DFT results

O6 Sn1 Sr2 Zr1 in P4/m / DFT (PBE) / mean atomic volume 14 Å³/atom
MgCuNCl in I-4m2 / DFT (PBE) / E_f -0.2 eV per atom
MgSiO3 in C2/m, +4.5% biaxial strain in the (001) plane / rigid-ion Morse (force field) / E_strain 34.19 meV per atom / average of the two in-plane principal stresses (tension taken as positive) 10.82 GPa
Ir1 O8 Ta3 in P2/m / DFT (PBE) / mean Ir-site bond distance (CN = 6) 2.058 angstrom
Cd6 Hg2 Mg1 Te10 Zn1 in Pm, -2% (001) biaxial strain / DFT (PBE) / E_strain 6.452 meV per atom / average of the two in-plane principal stresses (tension taken as positive) -1.402 GPa
EuGe2-type CaSi₂ in P3̄m1 / WC / E_f -0.4 eV per atom [lab value: CaSi2 (6-layer polytype, R-3m): formation enthalpy -113.4 kJ/mol (powder, 298 K, Knudsen effusion mass spectrometry and microbalance)]
Mo1 S1 Se1 in P6̄m2 / HSE06@PBE / computed band-gap energy 1.2 eV [lab value: Mo1 S1 Se1 (Janus 1H monolayer, P3m1): optical gap 1.75 eV (monolayer, 77 K, photoluminescence)]
Ni1 P1 S3 in C2/m, -0.75% (001) biaxial strain / DFT (LDA) / computed band-gap energy 0.4 eV [lab value: unstrained Ni1 P1 S3 (monoclinic, C2/m): band gap 1.6 eV (approximate)]
Ge1 N4 Si2 in P2₁/m, +1.6% (001) biaxial strain / PBE+D3 (remark: doubtful) / m_e* 0.48 m₀
In2 S1 Se1 in P2₁/m / PBE+D2 / computed minimum vertical band gap 1.203 eV
Bi1 Sb1 Sn1 Te4, isolated sheet, under an in-plane biaxial strain of -1.5% / DFT (PBE) / computed band-gap energy 0.7 eV
Pb1 Se1 Te1 Zn1 in R3m / MACE-MPA-0 (machine-learned potential) / mean atomic volume 34 Å³/atom
rutile TaO2 in P42/mnm / DFT (r2SCAN) / D(E) averaged from about 0.2 eV below to about 0.2 eV above E_F 0.385 states/eV per atom
MgCd5Se3Te3 in P3m1, -0.5% uniaxial strain along [0001] / DFT (PBEsol) / harmonic mean of the directional hole effective masses 0.180 m₀ / E_strain 0.165 meV per atom / uniaxial normal stress (compression negative) -0.260 GPa
Fe2CoNi in P4/mmm / DFT (PBEsol) (remark: without LO-TO splitting) / highest phonon wavenumber at q = 0 (without LO–TO splitting) 260 cm⁻¹
Ag1 La1 O2 in R3̄m / DFT (r2SCAN) / m_e* 0.77 m₀
Ge2 Ir1 Pt1 in Pmn2₁, (001)-plane biaxial strain: +1.6%, cell clamped out of plane / DFT (r2SCAN) / D(E) averaged from about 0.2 eV below to about 0.2 eV above E_F 0.147 states/eV per atom / E_strain 10.45 meV per atom / average of the two in-plane principal stresses (tension taken as positive) 6.522 GPa
ScInAl2N4 in P3m1, -3% biaxial strain in the (10-10) plane / DFT (PBEsol) (remark: without LO-TO splitting) / highest phonon wavenumber at q = 0 (without LO–TO splitting) 776 cm⁻¹
Suzuki phase Na₆CdCl₈ / DFT (PBE) / E_f -1.7 eV per atom
C in Fd-3m, +1% biaxial strain in the (110) plane / DFT (r2SCAN) / computed band-gap energy 4.2 eV [lab value: C (diamond, Fd-3m): band gap 5.47 eV (undoped)]
Hf1 O3 Pb1 in P4mm, ε_[001] = +0.8%, uniaxial / DFT (PBEsol) / length of lattice vector a 4.086 angstrom / cell parameter along the c axis 4.213 angstrom / ρ 10.24 g/cm³ / mean nearest-neighbour (NN) spacing 2.129 angstrom / shortest O–neighbor distance in the first coordination shell 1.977 angstrom / longest O–neighbour distance in the first coordination sphere 2.235 angstrom
S2 W1, isolated sheet, uniaxial strain ε_yy = +0.5%, y in-plane and ⊥ shortest lattice vector / MACE-MPA-0+D3(BJ) (machine-learned potential) (remark: without LO-TO splitting) / highest phonon wavenumber at q = 0 (without LO–TO splitting) 427 cm⁻¹
Hf1 Nb2 O8 Zr1 in P4̄m2, -3% (001) biaxial strain / DFT (PBE) / mean atomic volume 11 Å³/atom
Al3 In1 N6 Sc2 in Amm2 / mBJ / computed minimum vertical band gap 2.727 eV